At the DD-RSH-CAM level, a neutral Sb-on-Bi antisite defect (Sb(Bi)) in Na2BiSbTe4 (space group P2/m) (simulation box of 32 atoms) shows a theoretical width of the largest electronic gap close to EF of 1.234 eV and a theoretical gap between the highest occupied and lowest unoccupied levels of 1.234 eV.

At the PBEsol level, Cd substituting for Au in CuAuO2 (space group I4122) (1 in 8) shows a substitution energy of -1.76 eV.

According to PET-OMat-S (machine-learned potential), a neutral Sb-on-Te antisite defect (Sb(Te)) in USbTe (space group P4/nmm) (24-atom supercell, referenced to the pure elements) has an energy of formation of 0.82 eV.

According to PBEsol, the (10-11) face of CaZn2P2 (space group P-3m1) (9.2 Å thick) has an E_vac − E_CBM of 3.88 eV.

According to PBEsol, a P-for-S substitution (P(S)) (site 3 of 3) in Sc6GeS5 (space group C2/m) (substituted fraction x = 1/20) has a density of states N(E) averaged over approximately EF ± 0.4 eV of 0.423 states/eV per atom.

At the r2SCAN level, the (100) surface of Ta6WMo (space group I4/mmm) (9.1 Å film) shows a specific surface energy of 2.71 J/m^2.

At the PBEsol level, Y substituting for W in WAl5 (space group P6322) (1 in 8) shows a density of states N(E) averaged over approximately EF ± 0.4 eV of 0.273 states/eV per atom.

According to r2SCAN, Ga6PAs5 (space group Pmm2) has a unit cell dimension a of 3.981 angstrom, a b-axis lattice constant of 11.95 angstrom and a c lattice constant of 5.624 angstrom.

According to SevenNet-0 (machine-learned potential), a Br-for-O substitution (Br(O)) in LiNbO3-type MgTiO3 (space group R3c) (substituted fraction x = 1/24) has a substitution energy of 5.07 eV.

According to HISS, a 2D sheet of GeSSe (space group Pmm2) (1-layer) (remark: doubtful) has an E_vac − E_CBM of 3.54 eV.

According to rev-vdW-DF2, LaPdZn2Si (space group Imm2) (remark: doubtful: it includes the strain energy of another functional's geometry) has a formation energy of -0.62 eV/atom.

According to PBEsol, Sc6CuAuAl4 (space group I4/mmm) has an average volume per atom of 18.5 Å^3/atom.

At the r2SCAN level, a Pb-for-Bi substitution (Pb(Bi)) in Nb3Bi (space group Pm-3n) (substituted fraction x = 1/8) shows a unit cell dimension a of 5.352 angstrom, a mean dopant-site bond length (CN = 12) of 2.994 angstrom and a relative change in volume per atom of 0.021 %.

According to PBEsol, SrNiSe2 (space group Cmcm) has an average volume per atom of 23.5 Å^3/atom.

At the DD-r²SCANH level, a neutral Hf interstitial (Hf(i)) in ordered Hf0.5Zr0.5S1.75Se0.25 (space group P3m1) (simulation box of 48 atoms) (remark: doubtful) shows a net μ_spin per cell of 0.500 μB and a maximum local spin moment of 0.056 μB.

At the r²SCAN+rVV10 level, a neutral Li-on-Pb antisite defect (Li(Pb)) in β-LiPb (space group Pm-3m) (Pb-rich limit, 32-atom supercell) shows an energy of formation of 0.61 eV.

When HfSi (Pnma) is measured, the volume is 16.97 Å³/atom (diffraction). At the PBEsol level, FeB-type HfSi (space group Pnma) shows an average volume per atom of 16.7 Å^3/atom.

According to r2SCAN, an Al-for-Zn substitution (Al(Zn)) in Pd2NiZn (space group P4/mmm) (substituted fraction x = 1/8) has a density of states N(E) averaged over approximately EF ± 0.4 eV of 0.827 states/eV per atom.

At the PET-MAD-S 1.6 (machine-learned potential) level, the (100) face of Sr2HfS4 (space group Pbam) (7.3 Å thick) shows a specific surface energy of 0.98 J/m^2.

According to optB86b-vdW, a neutral Pt vacancy (8-fold site) in Sc4Pt3Ga (space group R-3m) (32-atom cell) has a density of states N(E) averaged over approximately EF ± 0.4 eV of 0.667 states/eV per atom.

According to HSE06, a neutral C-on-N antisite defect (C(N)) in CsNiC2N2Br (space group I4/mmm) (28-atom supercell, referenced to the pure elements) has an energy of formation of 4.17 eV.

At the HSE06 level, a neutral Sc vacancy (V(Sc)) in ScAgSe2 (space group R3m) (simulation box of 28 atoms) shows a theoretical width of the largest electronic gap close to EF of 1.781 eV and a theoretical gap between the highest occupied and lowest unoccupied levels of 0.000 eV.

According to PET-OMAD-S (machine-learned potential), Lu3In5 (space group Cmmm) has an average volume per atom of 23.8 Å^3/atom.

According to rVV10, a 2D sheet of Sb2S3 (space group P-1) (1-layer) has an effective mass of electrons of 0.54 m₀.